| Formula | Symmetry | lab value | Method | Remark | Result |
|---|---|---|---|---|---|
| monoclinic MnPS3 | C2/m | band gap 3.0 eV | r2SCAN | - | calculated electronic band gap 1.73 eV |
| fcc Fe | Fm-3m | volume 11.89 Å³/atom (diffraction) | PBEsol | not the ground state; doubtful | volume 9.9 Å³ per atom |